First-principles data

1. MnTe2 [P-3m1]: DFT-HSE06 calculated band gap 0.0 eV
2. TlLaMo$_2$O$_8$ [I$\bar{4}$]: r2SCANh calculated band gap 3.1 eV
3. Na$_3$Li$_4$Ca$_4$Bi$_5$ [I$\bar{4}$]: DFT-HSE06 calculated band gap 1.5 eV
4. Ra$_2$Sr(O$_2$)$_3$ [C2/m]: DFT-HSE06 calculated band gap 4.0 eV
5. SrBeSbH [P3m1]: DFT-HSE06 calculated band gap 2.0 eV
6. Nb6OsPt [Pm-3]: DFT-r2SCAN calculated band gap 0.0 eV
7. RbAlSiO$_4$ [Pna2$_1$]: DFT-r2SCAN calculated band gap 5.2 eV
8. Cr$_2$Fe$_3$Ni$_9$P$_7$ [P$\bar{6}$]: DFT-r2SCAN calculated band gap 0.0 eV
9. Cu2GaAlS4 [P-4m2]: DFT-HSE06 calculated band gap 2.2 eV
10. Cd3Se3I4 [Pm]: DFT-HSE06 calculated band gap 2.2 eV
11. CdGa4Sb4S [R3m]: DFT-HSE06 calculated band gap 0.8 eV
12. Li2Mg2Mn3As4 [I-42m]: DFT-HSE06 calculated band gap 1.8 eV
13. V$_3$O$_5$(OH) [Pmn2$_1$]: DFT-r2SCAN calculated band gap 0.0 eV
14. CdAu$_2$F$_8$ [I4/m]: DFT-HSE06 calculated band gap 3.2 eV
15. Tl2PdSe2 [Immm]: DFT-HSE06 calculated band gap 0.1 eV
16. potassium cyanide [Amm2]: DFT-r2SCAN calculated band gap 4.8 eV
17. Ba$_3$AlSiH$_5$ [R3m]: DFT-HSE06 calculated band gap 1.3 eV
18. monoclinic germanium monoarsenide: DFT-HSE06 calculated band gap 0.9 eV; vs experiment: band gap 0.8 eV (monoclinic layered, single crystal, 77 K, scanning tunnelling spectroscopy)
19. half-Heusler ThNiSn: DFT-HSE06 calculated band gap 0.6 eV
20. Sc(OH)F2 [Pmc21]: DFT-HSE06 calculated band gap 7.4 eV
21. Na$_2$RuTaO$_6$ [P2$_1$/m]: DFT-r2SCAN calculated band gap 1.0 eV
22. lutetium oxide chloride [P4/nmm]: HSE06+D3 calculated band gap 6.7 eV
23. K2NaAlH6 [Fm-3m]: DFT-HSE06 calculated band gap 3.5 eV
24. CaLu$_3$Mg$_2$Ga$_3$ [Amm2]: DFT-r2SCAN calculated band gap 0.0 eV
25. Mn3Fe2VO8 [R3m]: r2SCAN+U calculated band gap 0.7 eV
26. Pb$_2$MnVO$_6$ [Cm]: r2SCAN+U+rVV10 calculated band gap 1.0 eV
27. Mn2Rh3Sb [P-3m1]: r2SCAN+rVV10 calculated band gap 0.0 eV
28. EuGa [Cmcm]: DFT-PBE calculated band gap 0.0 eV
29. MgVReO7 [P21]: DFT-r2SCAN calculated band gap 2.6 eV
30. Tl2GeTe5 [P4/mbm]: DFT-HSE06 calculated band gap 0.2 eV; vs experiment: band gap 0.17 eV (Seebeck curve shape)
31. K$_2$AgP [Cmcm]: HSEsol calculated band gap 1.8 eV
32. NaLi$_4$Ba [P6$_3$mc]: DFT-r2SCAN calculated band gap 0.0 eV